Calculated properties

Fe2LiNaSi4O12 (C2) was studied in r²SCAN+U, where its net magnetization equals 0.00 μB per atom.

Na3Sr(O2)4 (Fmmm) was studied in r2SCAN, where its net magnetization equals 0.25 μB per atom.

Within r²SCAN+rVV10, Nb2Se3S (P-3m1) is found to have a net magnetization of 0.00 μB per atom.

CoTi3Hf3Te2 (P-62m) was studied in r2SCAN, where its net magnetization equals 0.00 μB per atom.

Ga2RuCo (P4/mmm) was studied in r2SCAN, where its net magnetization equals 0.00 μB per atom.

Heusler Co2TiSn (Fm-3m) was studied in r2SCAN, where its net magnetization equals 0.50 μB per atom. As measured, Co2TiSn (Fm-3m) has a saturation moment per atom of 0.4875 μB (L2_1 full Heusler).

GaPt9V2 (P4/mmm) was studied in r2SCAN, where its net magnetization equals 0.00 μB per atom.

Within r2SCAN, Nb3Fe8Cu (R3m) is found to have a net magnetization of 1.29 μB per atom.